First-principles data

C40 VSi2 (space group #181) was studied in r2SCAN, where its cell volume per atom equals 12.5 Å³/atom. When it is measured, the volume is 12.82 Å³/atom (diffraction).

SrMgPdSi2 (space group I-4m2) was studied in PET-OMat-S (machine-learned potential), where its cell volume per atom equals 20.0 Å³/atom.

Within PET-OMat-S (machine-learned potential), Al6PAs2Sb3 (space group #156) (-0.75% biaxial strain in the (0001) plane) is found to have a cell volume per atom of 26.0 Å³/atom.

HgAu2ZnGa (space group #156) was studied in HSE03, where its cell volume per atom equals 19.6 Å³/atom.

K3Ag3P2 (space group #166) was studied in LDA, where its cell volume per atom equals 24.3 Å³/atom.

ordered Ta0.5Nb0.5N (space group #38) was studied in BEEF-vdW, where its cell volume per atom equals 10.8 Å³/atom.

Within PET-MAD-S 1.6 (machine-learned potential), ZrCu5Sb (space group P4/mmm) (remark: doubtful: it relaxed to a cell whose proportions differ from the given one's by over 8%) is found to have a cell volume per atom of 16.1 Å³/atom.

Within r2SCAN, PbCd3Se3Te (space group Pmm2) is found to have a cell volume per atom of 33.0 Å³/atom.

Within PET-OMat-S (machine-learned potential), YScO3 (space group P21/m) is found to have a cell volume per atom of 13.9 Å³/atom.

ordered HgS0.25Te0.75 (space group #8) was studied in r2SCAN+SOC, where its cell volume per atom equals 32.6 Å³/atom.

Sr2Zn3Ge (space group R-3m) was studied in PBEsol, where its cell volume per atom equals 21.3 Å³/atom.

Within PET-MAD-S 1.6+D3(BJ) (machine-learned potential), Mg2Cd3S2Te3 (space group #44) is found to have a cell volume per atom of 29.5 Å³/atom.